First-principles data

rhombohedral ordered Sn0.25Ge0.75P in R-3m was studied in HSE06+D3(BJ), where its calculated energy gap equals 0.18 eV.
monoclinic ordered PbSr0.5Ca0.5Se2 in P2/m was studied in DFT-r2SCAN, where its directional harmonic mean hole mass ⟨1/m_h*⟩⁻¹ equals 0.332 m₀.
Within MACE-MPA-0 (machine-learned potential), rhombohedral Mg3Pt2In2 in R-3m is found to have a minimum optical phonon frequency ω_min at the Γ point (imaginary modes negative) of 46.50 cm^-1.
trigonal CoNi4Al5 in P3m1 (under an applied pressure of 8 GPa) was studied in DFT-PBEsol, where its a-axis length equals 2.659 Å, its c-axis lattice parameter equals 19.38 Å, its density ρ equals 5.999 g/cm^3, its ⟨d_NN⟩ equals 2.389 Å, its shortest Ni–neighbor distance in the first coordination shell equals 2.372 Å and its longest Ni bond length in the first coordination shell equals 2.659 Å.
orthorhombic K2SI3Br3 in Fmm2 ((001) plane strained biaxially by +0.8%) was studied in DFT-HSE06, where its longest I bond length in the first coordination shell equals 2.701 Å.
Within DFT-r2SCAN, tetragonal Ti5Ni3 in P4/mmm ((001) plane strained biaxially by +2.4%) is found to have a density of states within about 0.2 eV of the Fermi energy of 0.985 states/eV per atom, an E_strain of 6.090 meV per atom and a half-trace of the in-plane stress tensor (compression negative) of 2.994 GPa.
trigonal MoNbSe2Te2 in P3m1 was studied in rev-vdW-DF2, where its density of states within about 0.2 eV of the Fermi energy equals 0.571 states/eV per atom.
Within DFT-r2SCAN, tetragonal WPt5 in P4/mmm (under an applied pressure of 20 GPa) is found to have an a-axis length of 2.706 Å, a c-axis lattice parameter of 11.84 Å, a density ρ of 22.20 g/cm^3, a ⟨d_NN⟩ of 2.704 Å, a shortest W–neighbor distance in the first coordination shell of 2.703 Å and a longest W bond length in the first coordination shell of 2.706 Å.
HfFe2 in Fd-3m was studied in DFT-r2SCAN, where its density of states within about 0.2 eV of the Fermi energy equals 0.478 states/eV per atom, its spin polarization near the Fermi level equals -1.95 % and its largest atomic spin magnetic moment equals 2.392 μB.
Within DFT-PBEsol, SrLuF5 in C2/c is found to have an enthalpy of formation of -4.03 eV per atom.
Within rev-vdW-DF2, Bi2As2Se3Te3 in R3m is found to have an enthalpy of formation of -0.16 eV per atom.
Within MACE-MPA-0 (machine-learned potential), Hf2Cr3Fe in R-3m is found to have an arithmetic mean of the Voigt and Reuss shear moduli of 70.25 GPa, an E_VRH of 186.5 GPa, an elastic tensor component C11 of 257.5 GPa, an elastic tensor component C12 of 136.4 GPa, an elastic tensor component C13 of 123.7 GPa and an elastic tensor component C33 of 344.4 GPa.
Within mTASK, cubic Cs2NpBr6 in Fm-3m (remark: not the ground state) is found to have a magnetic moment per atom of 0.33 μB/atom.
Within DFT-HSE06, a sheet of MgCl2 (biaxial in-plane strain ε = +1%) is found to have a calculated lowest direct band-gap energy E_dir of 7.440 eV, an E_strain of 1.151 meV per atom and a mean in-plane stress (σ_xx + σ_yy)/2 (negative in compression) of 0.478 N/m.
Within DFT-r2SCAN, HfZrTi2Si8 in Pm (+1.6% biaxial strain in the (100) plane, other dimensions held) is found to have a calculated energy gap of 0.00 eV.
Within DFT-r2SCAN, trigonal SrAlGeH in P3m1 (+2% (10-10) biaxial strain, out-of-plane dimension fixed) (remark: doubtful: the cell may not be fully relaxed; without LO-TO splitting) is found to have a highest phonon wavenumber at q = 0 (without LO–TO splitting) of 1295 cm^-1. As measured, unstrained SrAlGeH (P3m1) has a highest zone-centre phonon of 1220 cm⁻¹ (powder, FT-IR absorption in a KBr pellet).
orthorhombic ordered NbW0.5Mo0.5Se4 in Pmm2 (+1.5% axial strain in the [100] direction) was studied in rev-vdW-DF2, where its density of states within about 0.4 eV of the Fermi energy equals 0.432 states/eV per atom, its E_strain equals 1.803 meV per atom and its uniaxial stress (tension positive) equals 1.988 GPa.
Within DFT-r2SCAN, trigonal ordered In0.5Ga0.5P in P3m1 is found to have a minimum optical phonon frequency ω_min at the Γ point (imaginary modes negative) of 68.97 cm^-1.
hexagonal LaGe4C4 in P-6m2 was studied in DFT-PBEsol, where its calculated energy gap equals 0.00 eV.
orthorhombic AlMoIrRh in Pmmm was studied in DFT-r2SCAN, where its speed of sound (shear waves, polycrystal) equals 2.177 km s⁻¹ and its Debye temperature (elastic) equals 301.2 K.
Within DFT-HSE06, orthorhombic ordered Rb2Zr0.5Ti0.5Sb2 in I222 is found to have a calculated lowest direct band-gap energy E_dir of 0.726 eV, an arithmetic mean of the Voigt and Reuss shear moduli of 6.64 GPa, an E_VRH of 17.56 GPa, a Hill-averaged Poisson ratio of 0.323, a polycrystalline P-wave velocity of 2.591 km s⁻¹ and a speed of sound (shear waves, polycrystal) of 1.325 km s⁻¹.
D022 VPt3 was studied in DFT-PBEsol, where its local orbital moment on the most magnetic species equals 0.047 μB.
Within WC, a sheet of Sb2Te3 is found to have a calculated energy gap of 0.65 eV.
Within RPA@r2SCAN, LiO2 in Fm-3m is found to have an enthalpy of formation of -0.01 eV per atom.